{"formula": "Th2Se5", "sg": "No. 60", "xc": "SCAN", "a-axis length [Å]": 7.973, "unit-cell parameter b [Å]": 10.736, "lattice parameter c [Å]": 7.983, "experimental value": "a = 7.922, b = 10.716, c = 7.938 Å (diffraction, on the paper's own axes)"}
{"formula": "zirconium nickel tin half-Heusler", "xc": "vdW-DF2", "a-axis length [Å]": 6.292, "experimental value": "a = 6.11 Å (half-Heusler, MgAgAs type)"}
{"formula": "B20 PtAl", "sg": "P213", "xc": "vdW-DF2", "a-axis length [Å]": 5.036, "experimental value": "a = 4.866 Å (FeSi type)"}
{"formula": "K3Cu3Th2S7", "sg": "No. 63", "xc": "RPBE", "a-axis length [Å]": 4.126, "unit-cell parameter b [Å]": 14.854, "lattice parameter c [Å]": 24.989}
{"formula": "ferroelectric LiTaO3", "sg": "R3c", "xc": "vdW-DF2", "a-axis length [Å]": 5.237, "lattice parameter c [Å]": 14.123, "experimental value": "a = 5.154, c = 13.784 Å (rhombohedral R3c)"}
{"formula": "tantalum trichloride (TaCl3)", "sg": "No. 12", "xc": "optB88-vdW", "a-axis length [Å]": 6.175, "unit-cell parameter b [Å]": 9.866, "lattice parameter c [Å]": 6.368, "beta [degrees]": 106.50}
{"formula": "LiTi2O4 spinel", "xc": "r2SCAN0", "a-axis length [Å]": 8.407, "experimental value": "a = 8.405 Å (spinel, powder X-ray diffraction)"}
{"formula": "ThOSe", "sg": "P4/nmm", "xc": "MS2", "a-axis length [Å]": 4.012, "lattice parameter c [Å]": 7.013, "experimental value": "a = 4.038, c = 7.019 Å (PbFCl type, X-ray diffraction)"}
{"formula": "SrCrO4", "sg": "P21/c", "xc": "AM05", "a-axis length [Å]": 6.725, "unit-cell parameter b [Å]": 7.420, "lattice parameter c [Å]": 8.587, "beta [degrees]": 126.05, "experimental value": "a = 7.065, b = 7.376, c = 6.741 Å (monazite-type, P21/n setting, powder XRD, on the paper's own axes)"}
{"formula": "V5Ge3", "sg": "I4/mcm", "xc": "vdW-DF-cx", "a-axis length [Å]": 9.483, "lattice parameter c [Å]": 4.785, "experimental value": "a = 9.566, c = 4.841 Å (polycrystal, powder X-ray diffraction)"}
{"formula": "molybdenum pentafluoride (MoF5)", "sg": "No. 12", "xc": "PBE0", "remark": "it relaxed far from the starting structure", "a-axis length [Å]": 10.372, "unit-cell parameter b [Å]": 14.681, "lattice parameter c [Å]": 6.098, "beta [degrees]": 87.46, "experimental value": "a = 9.65, b = 14.245, c = 5.31 Å (293 K, powder XRD, on the paper's own axes)"}
{"formula": "α-TiAu", "xc": "OFR2", "a-axis length [Å]": 3.310, "lattice parameter c [Å]": 6.038, "experimental value": "a = 3.33 Å (TiCu type (B11), room-temperature phase)"}